DFT results

Crystal & Symmetry & Case & Method & Remark & Result & experimental value \\
\hline
Y3ZnGa2 intermetallic & I4/mmm, No. 139 & (001) biaxial strain, ε = -3% & DFT (r2SCAN) & - & cell length a 4.884 angstrom; cell parameter along the c axis 22.24 angstrom; mass per unit volume 5.904 g/cm³; mean NN distance 3.051 angstrom; distance from yttrium to the closest atom in its first coordination shell 3.040 angstrom; longest center-to-vertex distance in the Y coordination polyhedron 3.091 angstrom & - \\
C4H20Cl6Ir2O6 & P-1 & - & HSE06+D3 & - & cell length a 7.132 angstrom; lattice parameter b 7.414 angstrom; cell parameter along the c axis 8.595 angstrom; mass per unit volume 3.001 g/cm³; mean NN distance 1.286 angstrom; distance from carbon to the closest atom in its first coordination shell 1.080 angstrom & a = 7.144, b = 7.488, c = 8.636 Å (single crystal, 100 K, single-crystal X-ray diffraction, on the paper's own axes) \\
BaTiS4 (barium titanium sulfide) & C2/c, No. 15 & - & hybrid DFT (HSE06) & - & cell length a 7.014 angstrom; lattice parameter b 16.83 angstrom; cell parameter along the c axis 5.674 angstrom; mass per unit volume 3.122 g/cm³; mean NN distance 2.315 angstrom; lattice parameter β (conventional cell) 95.50 ° & - \\
V9Nb2 intermetallic & C2/m, No. 12 & - & DFT (r2SCAN) & - & cell length a 14.35 angstrom; lattice parameter b 4.273 angstrom; cell parameter along the c axis 5.089 angstrom; mass per unit volume 6.856 g/cm³; mean NN distance 2.588 angstrom; lattice parameter β (conventional cell) 90.23 ° & - \\
Na2AlNiO4 (sodium aluminum nickel oxide) & P2/m, No. 10 & at 2 GPa & DFT (r2SCAN) & not the ground state & cell length a 4.916 angstrom; lattice parameter b 2.932 angstrom; cell parameter along the c axis 5.440 angstrom; mass per unit volume 4.323 g/cm³; mean NN distance 1.983 angstrom; distance from nickel to the closest atom in its first coordination shell 1.894 angstrom & - \\
CO2 & R-3c, No. 167 & at 2 GPa & HSE06+D3 & - & cell length a 9.533 angstrom; cell parameter along the c axis 11.77 angstrom; mass per unit volume 1.894 g/cm³; mean NN distance 1.161 angstrom; distance from oxygen to the closest atom in its first coordination shell 1.161 angstrom; longest center-to-vertex distance in the O coordination polyhedron 1.161 angstrom & CO2 (solid, Pa-3) at ambient pressure: density = 1.627 g/cm³ (143 K) \\
Ta4V6GeSi & P-3m1, No. 164 & - & DFT (r2SCAN) & - & cell length a 4.946 angstrom; cell parameter along the c axis 8.368 angstrom; mass per unit volume 10.58 g/cm³; mean NN distance 2.592 angstrom & - \\
N & Cmcm, No. 63 & - & HSE06+D3 & - & cell length a 4.660 angstrom; lattice parameter b 6.186 angstrom; cell parameter along the c axis 5.905 angstrom; mass per unit volume 1.093 g/cm³; mean NN distance 1.102 angstrom; distance from nitrogen to the closest atom in its first coordination shell 1.102 angstrom & N2 (solid): density = 1.026 g/cm³ (solid) \\
YbNi2Ge2 (ytterbium nickel germanide) & I4/mmm, No. 139 & - & DFT (r2SCAN) & - & cell length a 4.014 angstrom; cell parameter along the c axis 9.832 angstrom; mass per unit volume 9.135 g/cm³; mean NN distance 2.486 angstrom; distance from nickel to the closest atom in its first coordination shell 2.329 angstrom; longest center-to-vertex distance in the Ni coordination polyhedron 2.329 angstrom & a = 4.001, c = 9.733 Å (tetragonal ThCr2Si2-type) \\
C14H16N2Se6 & P-1 & at 4 GPa & r2SCAN+D3(BJ) & - & cell length a 4.205 angstrom; lattice parameter b 9.479 angstrom; cell parameter along the c axis 9.805 angstrom; mass per unit volume 2.985 g/cm³; mean NN distance 1.261 angstrom; average Se-site bond length (first coordination sphere) 1.883 angstrom & - \\
InAl3Sb2As2 & R3m, No. 160 & (0001) biaxial strain, ε = -2.25% & hybrid DFT (HSE06) & - & cell length a 4.152 angstrom; cell parameter along the c axis 42.46 angstrom; mass per unit volume 4.630 g/cm³; mean NN distance 2.542 angstrom; distance from aluminum to the closest atom in its first coordination shell 2.463 angstrom; longest center-to-vertex distance in the Al coordination polyhedron 2.663 angstrom & - \\
hexagonal Co3N & - & (11-20) biaxial strain, ε = -1.5% & DFT (PBEsol) & - & cell length a 4.433 angstrom; cell parameter along the c axis 4.209 angstrom; mass per unit volume 8.716 g/cm³; mean NN distance 1.834 angstrom; distance from cobalt to the closest atom in its first coordination shell 1.834 angstrom; longest center-to-vertex distance in the Co coordination polyhedron 1.850 angstrom & unstrained Co3N (hexagonal close-packed): density = 7.92 g/cm³ \\